r2SCAN predicts that tetragonal intermetallic LaPtAuPb2 (P4/nmm) has an average volume per atom of 25.4 Å³ per atom.
r2SCAN predicts that monoclinic intermetallic Ir3AgCu4 (Cm) (ε_biax = -0.5% in the (001) plane) has an average volume per atom of 13.4 Å³ per atom.
TM gives tetragonal palladium nickel antimonide PdNiSb4 (P4/mmm) an average volume per atom of 21.9 Å³ per atom.
Experimentally, CaGe2O5 (P-1) has a volume of 11.35 Å³/atom (diffraction). rigid-ion Morse (force field) gives triclinic CaGe2O5 (remark: doubtful) an average volume per atom of 11.8 Å³ per atom.
HSE12s gives tetragonal intermetallic Gd2Cu2In (P4/mbm) an average volume per atom of 22.4 Å³ per atom.
LDA predicts that orthorhombic Si4Ge3Sn (Amm2) (1 GPa) has an average volume per atom of 21.9 Å³ per atom.
SevenNet-l3i5 (machine-learned potential) gives BaYAlO4 (I4mm) an average volume per atom of 13.6 Å³ per atom.
MEAM (force field) predicts that cubic intermetallic CoNi7 (Fm-3m) (ε_biax = -0.5% in the (001) plane) has an average volume per atom of 10.9 Å³ per atom.